Ni2In-type MnPtGa: calculated and measured properties

Lattice constant c: calculated: rVV10 5.565 Å; r2SCAN0 5.627 Å; r2SCAN+rVV10 5.541 Å; r2SCANh 5.612 Å; r²SCAN 5.588 Å; PBEsol 5.39 Å; HSE06 5.64 Å; optB86b-vdW 5.471 Å; PBE 5.531 Å; LDA 5.255 Å; HSE06+D3 5.46 Å; PBE0 5.632 Å; BEEF-vdW 5.604 Å; LAK 5.708 Å | measured: 5.576 Å (diffraction); 5.583 Å (single crystal, 300 K, single-crystal X-ray diffraction); 5.574 Å (300 K, neutron powder diffraction)
Volume: calculated: PBE 15.07 Å³/atom; PET-OMat (a learned potential that was trained on PBE), at its own relaxed structure and not DFT's 15.08 Å³/atom; PBEsol 14.31 Å³/atom; r²SCAN 15.08 Å³/atom; PET-OMATPES (a learned potential that was trained on r2SCAN), at its own relaxed structure and not DFT's 15.11 Å³/atom; r2SCAN0 15.36 Å³/atom; vdW-DF-cx 14.51 Å³/atom; PBE0 15.49 Å³/atom; revTPSS 14.46 Å³/atom; OFR2 14.6 Å³/atom; revPBE 15.46 Å³/atom; HSE06 15.38 Å³/atom; LDA 13.69 Å³/atom; LAK 15.81 Å³/atom | measured: 15.08 Å³/atom (diffraction)
Lattice constant a: calculated: HSE06 4.363 Å; revPBE+D3 4.295 Å; revTPSS 4.298 Å; r²SCAN 4.322 Å; BEEF-vdW 4.384 Å; LDA 4.249 Å; PBE0 4.366 Å; SCAN 4.297 Å; HSE06+D3 4.318 Å; PBE 4.347 Å; PBEsol 4.289 Å; rev-vdW-DF2 4.325 Å; vdW-DF3-opt2 4.32 Å; LAK 4.38 Å | measured: 4.334 Å (single crystal, 300 K, single-crystal X-ray diffraction)